Calculated properties

In the lab, unstrained CdS (F-43m) shows a volume of 24.81 Å³/atom (diffraction). Calculations on rock-salt cadmium(II) sulfide [Fm-3m] (-0.5% uniaxial deformation along [110]) with DFT-r2SCAN yield a volume of 20.3 Å³/atom.
With GFN1-xTB (tight binding), we obtain for ordered In0.5Al0.5P [P3m1] (at p = 4 GPa) a volume of 22.6 Å³/atom.
With DFT-r2SCAN, we obtain for BaIr [P63/mmc] (remark: doubtful) a resistivity from phonons at 300 K (in the basal plane) of 76.26 μΩ cm, a resistivity from phonons at 300 K (along c) of 3.142 μΩ cm, an electron-phonon coupling constant λ of 0.415 and an electrons' mean free path at 300 K of 17.36 nm.
With DFT-r2SCAN, we obtain for Ca2IrGaN [P4/mmm] a lattice constant a of 5.024 Å, a lattice constant c of 3.774 Å, a density of 6.208 g/cm³ and a mean distance to the nearest neighbour of 2.388 Å.
Calculations on barium zirconium trisulfide [Cmmm] with MACE-MPA-0 (machine-learned potential) yield a formation energy of -1.76 eV/atom.
With DFT-HSE06, we obtain for Hf2Ir [I4/mcm] a density of states within about 0.2 eV of the Fermi level of 0.635 states/eV per atom.
Calculations on distrontium silicate [P21/m] with DFT-HSE06 yield an elastic Debye temperature of 330.5 K.
Calculations on MgBe2SeS2 [Cc] (uniaxially strained by +2.4% along [001], zero transverse strain) with SG4 yield an energy relative to the unstrained cell of 3.786 meV/atom and a uniaxial stress, positive in tension of 2.907 GPa.
Experiment gives unstrained ScVO4 (I41/amd) a volume of 11.72 Å³/atom (diffraction). With DFT-r2SCAN, we obtain for scandium orthovanadate [P2/c] (-0.8% uniaxial deformation along [010]) a volume of 10.2 Å³/atom.
With DFT-PBEsol, we obtain for Cs2TiTeO6 [Fm-3m] a volume of 13.4 Å³/atom.
In the lab, unstrained In (I4/mmm) shows a volume of 25.49 Å³/atom (diffraction). With DFT-r2SCAN, we obtain for body-centered tetragonal indium metal (under biaxial strain of +3% in the (100) plane) a volume of 27.3 Å³/atom.
Calculations on Co3RhFe2Ga2 [Fmmm] with DFT-HSE06 yield a bulk modulus of 154 GPa.